ZnCN₂ (zinc cyanamide) (I-42d, #122) by DD-r2SCANH with spin-orbit coupling → calculated bandgap 6.10 eV; vs expt.: band gap 4.32 eV (indirect gap)
KSbP2Se6 (P21), wavelength: 355, thickness: 2000, diameter: 80, bias: 5, gap: HSE06, bands: semilocal by a photodiode's simulation (drift-diffusion, with HSE06's gap and AMSET on r2SCAN's bands) → photodiode 3 dB bandwidth 0.17 GHz, quantum efficiency under 355 nm illumination 100 %, bandwidth-efficiency product 0.17 GHz, photodiode saturation current density 13.2 A/cm²
Ti3Ir2In3 (P-62m) by r2SCAN → volume 17.7 Å^3/atom
Cu2BeSiTe4 (I-4) by r2SCAN with independent particles and HSE06's gap, at long wavelengths → independent-particle birefringence Δn in the long-wavelength limit 0.006, index of refraction n(λ → ∞) at the independent-particle level 3.08